- CaZn2P2 (space group P-3m1), +3% biaxial strain in the (10-10) plane, other dimensions held: r²SCAN+rVV10 calculated minimum direct band gap 1.310 eV
- Ge6SeTe5 (space group #8), biaxially strained by +2% in the (001) plane: DFT-PBEsol calculated minimum direct band gap 0.513 eV
- HfZrPb2O6 (space group #123): DFT-HSE06 calculated minimum direct band gap 3.516 eV
- scandium orthoniobate (space group #115): PBE0 calculated minimum direct band gap 4.357 eV; vs experiment: ScNbO4 (monoclinic wolframite-type, P2/c): band gap 4.8 eV (powder, UV-vis diffuse reflectance)
- Bi2O2Se (space group I4/mmm), -2.4% uniaxial strain along [001], other dimensions held: GW (G0W0 from PBE) calculated minimum direct band gap 2.104 eV
- AlGa4As5 (space group #160), with the lattice vectors of Ga4AlP5: r²SCAN+rVV10 calculated minimum direct band gap 1.706 eV; vs experiment: Al0.2Ga0.8As (alloy, F-43m): band gap 1.7 eV (film, host layers of quantum well solar cell)
- ZnMgSe2 (space group #115): GW (G0W0 from PBE) calculated minimum direct band gap 2.678 eV
- LiBiHfSnO6 (space group F-43m), at 9 GPa: DFT-HSE06 calculated minimum direct band gap 2.591 eV
- Ge2BiSbTe5 (space group #8), -2.25% biaxial strain in (001), no Poisson relaxation: DFT-HSE06 calculated minimum direct band gap 0.391 eV
- ZrHf3O8 (space group #215): PBE0 calculated minimum direct band gap 6.746 eV
- TiZnI6 (space group #148): PBEsol0 calculated minimum direct band gap 1.889 eV
- antipolar orthorhombic hafnium(IV) oxide, biaxially strained by +1.6% in the (100) plane: DFT-PBE calculated minimum direct band gap 4.080 eV; vs experiment: unstrained HfO2 (phase not stated): smallest direct gap 5.9 eV
- CsCuMoS4 (space group F-43m): vdW-DF-cx calculated minimum direct band gap 1.551 eV
- magnesium orthogermanate (space group #164), +1.6% uniaxial strain parallel to [11-20]: DFT-PBE calculated minimum direct band gap 3.319 eV; vs experiment: Mg2GeO4 (spinel, Fd-3m): optical gap 5.1 eV (film, spectroscopic ellipsometry)
- clinoenstatite (magnesium metasilicate), +1.6% biaxial strain in (010), no Poisson relaxation: HSEsol calculated minimum direct band gap 6.451 eV; vs experiment: unstrained MgSiO3 (enstatite, Pbca): band gap 8.8 eV (300 K, normal-incidence specular reflectance)
- NbAlPb2O6 (space group #25), biaxially strained by +1.5% in the (001) plane: HSE06@PBE calculated minimum direct band gap 2.565 eV